Computed values

We ran SevenNet-l3i5 (machine-learned potential) on rhombohedral Ni2OSe [No. 166] and found that its volume is 12.5 Å^3/atom.
When rhombohedral TlBiS2 [No. 166] (P = 2 GPa) is calculated with PW91, the calculated Eg^dir is 0.388 eV. Experimentally, TlBiS2 (R-3m) at ambient pressure has a band gap of 0.4 eV.
When tetragonal ordered GaP0.5Sb0.5 [No. 115] (+1.5% (001) biaxial strain) is calculated with LDA (remark: without LO-TO splitting), the highest optical phonon frequency at Γ is 329 cm-1.
When rhombohedral NiFe [No. 166] is calculated with PET-OMat-S (machine-learned potential), the enthalpy of formation is -0.01 eV atom⁻¹.
We ran r2SCAN on trigonal AuCuSn2 [No. 156] and found that its volume is 20.7 Å^3/atom.
We ran r2SCAN on rhombohedral ordered Sc0.5Ga0.5N [No. 166] and found that its calculated VBM–CBM gap is 1.85 eV.
We ran MACE-MPA-0 (machine-learned potential) on MgCd2S2Se [P3m1] (-2.4% biaxial strain in the (11-20) plane) and found that its volume is 25.9 Å^3/atom.
We ran PBEsol on trigonal ordered ZnS0.5Se0.5 [No. 156] (+0.5% axial strain in the [0001] direction) and found that its calculated Eg^dir is 1.306 eV.
We ran LDA on B1 PbTe and found that its Voigt–Reuss–Hill shear modulus is 31.29 GPa, its Hill-averaged Young's modulus is 77.33 GPa, its elastic modulus C11 is 138.5 GPa, its elastic modulus C12 is 3.92 GPa and its elastic modulus C44 is 17.67 GPa. In experiments on it, the shear modulus is 22.6 GPa, the Young's modulus is 58 GPa, the C11 is 107.5 GPa (single crystal), the C12 is 7 GPa (single crystal, 300 K) and the C44 is 13.43 GPa (altaite, 298 K).
We ran revPBE on Sc2InYN4 [P2/m] and found that its calculated Eg^dir is 0.844 eV.
We ran PBE+D3 on monoclinic ordered In0.875Al0.125P0.25As0.75 [No. 6] (P = 6 GPa) and found that its volume is 25.0 Å^3/atom.
We ran PBEsol on tetragonal AuZn2 [No. 139] (+2.25% axial strain in the [110] direction) and found that its lowest ω_opt(Γ) (< 0 if imaginary) is 100.1 cm-1.
We ran PBEsol on trigonal IrCo2 [No. 164] (P = 5 GPa) (remark: not the ground state) and found that its volume is 11.7 Å^3/atom.
When hexagonal Co7Si4 [No. 187] (ferromagnetic (11-20) planes stacked antiferromagnetically) is calculated with LDA, the largest local spin magnetic moment μ_spin is 0.673 Bohr magnetons.
We ran MS2 on orthorhombic Hf2NS [No. 25] and found that its calculated VBM–CBM gap is 0.00 eV.
We ran PBEsol on orthorhombic PbGe9 [No. 44] and found that its volume is 25.1 Å^3/atom.
We ran optB88-vdW on monoclinic ReSeTe [No. 6] and found that its enthalpy of formation is -0.04 eV atom⁻¹.
We ran Stillinger-Weber (force field) on a sheet of WMoSe4 (+0.75% uniaxial strain in its plane, at right angles to a shortest lattice vector) (remark: doubtful: the cell may not be fully relaxed) and found that its lowest ω_opt(Γ) (< 0 if imaginary) is 121.2 cm-1.
We ran PBE on trigonal ZnIn6SnN8 [No. 156] and found that its volume is 15.4 Å^3/atom.
We ran PBEsol on a nanosheet of NbMoSe2Te2 (under an in-plane biaxial strain of +1.5%) and found that its electronic density of states near the Fermi level (within about 0.2 eV) is 0.481 states/eV per atom, its elastic strain energy is 3.577 meV atom⁻¹ and its average in-plane stress σ2D (+ tensile, − compressive) is 1.257 N/m.
We ran PBEsol on half-Heusler TiPtGe [No. 216] and found that its ρ is 10.11 g/cm3, its mean nearest-neighbour distance is 2.563 Å, its unit-cell edge length a is 5.918 Å and its average distance from the Ti site to its 4 nearest neighbors is 2.563 Å. As measured, it has a = 5.935 Å (powder, diffraction).
We ran PBEsol on rhombohedral Fe2CoNi [No. 166] and found that its enthalpy of formation is 0.05 eV atom⁻¹.
We ran r2SCAN on rhombohedral CsO3Cl [No. 160] (in the unit cell of RbO3Cl) and found that its Voigt–Reuss–Hill shear modulus is 15.33 GPa, its Hill-averaged Young's modulus is 40.28 GPa, its elastic modulus C11 is 68.98 GPa, its elastic modulus C12 is 33.55 GPa and its elastic modulus C13 is 24.58 GPa.
We ran r2SCAN on trigonal ordered HgS0.75Se0.25 [No. 156] and found that its volume is 26.9 Å^3/atom.
We ran PBE on cubic PbCaFeTaO6 [No. 216] (P = 12 GPa) (remark: doubtful) and found that its volume is 11.3 Å^3/atom.
We ran PBE+U on monoclinic Na2WMn3O8 [No. 15] and found that its volume is 13.1 Å^3/atom.
When rhombohedral LaLuAl2O6 [No. 155] (-2.4% (0001) biaxial strain) is calculated with r2SCAN, the volume is 10.1 Å^3/atom.
When tetragonal Rb2Na2PBr [No. 99] is calculated with PET-MAD-S 1.6 (machine-learned potential), the enthalpy of formation is -0.93 eV atom⁻¹.
We ran HSE06@PBE on a sheet of LiBiCl4 and found that its valence band maximum below the vacuum level is 8.21 eV.
When trigonal Co2NiSi6 [No. 164] (-1.2% (0001) biaxial strain) is calculated with LDA, the calculated VBM–CBM gap is 0.00 eV.
When cubic CdNi2O4 [No. 227] is calculated with MACE-MPA-0 (machine-learned potential), the volume is 11.3 Å^3/atom.
We ran SevenNet-l3i5 (machine-learned potential) on monoclinic YLaAl2O6 [No. 14] and found that its enthalpy of formation is -3.10 eV atom⁻¹.